DFT results

crystal  space group  system  method  remark  result  measured
PbSnSSe  R3m  -  HSE03  doubtful: the step to a band edge, which was taken from another method's bands, may not hold here  calculated band-gap energy 0.00 eV  -
Zr2NiAuIn  Cmmm  +2.4% shear strain between [001] and [010]  PET-OMat-S (machine-learned potential)  -  strain energy 2.107 meV atom⁻¹; shear stress σ<sub>s</sub> 1.473 GPa  -
CsCl-type LiAg  Pm-3m  -  DFT-PBE  -  ρ 5.949 g/cm³; average distance from each atom to its closest neighbor 2.751 angstrom; length of lattice vector a 3.176 angstrom; mean distance d<sub>avg</sub> of the 8 nearest atoms from the Li site 2.751 angstrom  density = 5.99 g/cm³ (CsCl type), a = 3.17 Å (β, CsCl type, 298 K)
Fe₂AsBr  P3m1  at 4 GPa  DFT (LDA)  -  magnetic moment per atom 0.01 μB/atom  -
HfS2  -  sheet  PET-MAD-S 1.6 (machine-learned potential)  -  in-plane ⟨Y<sub>2D</sub>⟩ 71.78 N/m  -
TiGe<sub>2</sub>O<sub>6</sub>  C222  2.5 GPa  DFT-PBEsol  -  longest Ti–neighbour distance in the first coordination sphere 1.788 angstrom; volumetric change -2.776 %  -
Li<sub>2</sub>Mg  Fd-3m  +2% isotropic strain within the (001) plane  SevenNet-0 (machine-learned potential)  -  strain energy 1.740 meV atom⁻¹; half-trace of the in-plane stress tensor (compression negative) 0.657 GPa  -
cesium lead triiodide  I4/mcm  +3.6% uniaxial deformation along [100]  DFT-PBEsol  -  V/N 47.5 A^3/atom  unstrained CsPbI3 (Pnma): volume = 44.39 Å³/atom (293 K, diffraction)
AlGa<sub>4</sub>InN<sub>6</sub>  Cm  +2% isotropic strain within the (010) plane  MS2  -  hole effective mass (harmonic mean over directions) 0.427 m0  -
delta′-Ti2N  I41/amd  -3% biaxial strain in the (001) plane  DFT (r2SCAN)  -  calculated band-gap energy 0.00 eV  -
Ti<sub>3</sub>Lu<sub>4</sub>O<sub>12</sub>  R-3  -  rev-vdW-DF2  -  hole effective mass (harmonic mean over directions) 0.928 m0  -
Cu3Se2  P4mm  -  WC  -  V/N 16.3 A^3/atom  Cu3Se2 (P-421m): volume = 17.54 Å³/atom (diffraction)
PbGe2Se3  P-3m1  -  PET-MAD-S 1.6 (machine-learned potential)  -  V/N 24.8 A^3/atom  -
wurtzite indium(III) phosphide  -  -  WC  -  calculated band-gap energy 0.62 eV  InP (P63mc): band gap = 1.42 eV (nanostructure, 300 K, photoluminescence)
SnTaSr<sub>2</sub>O<sub>6</sub>  P4/mmm  -  PET-OMAD-S (machine-learned potential)  -  V/N 13.4 A^3/atom  -
MgGeN2  R-3m  -  DFT-PBEsol  -  ρ 5.487 g/cm³; average distance from each atom to its closest neighbor 2.079 angstrom; length of lattice vector a 2.964 angstrom; unit-cell parameter c 14.91 angstrom; mean distance d<sub>avg</sub> of the 6 nearest atoms from the Ge site 2.040 angstrom  MgGeN2 (Pna21): density = 4.41 g/cm³ (X-ray density, X-ray powder diffraction)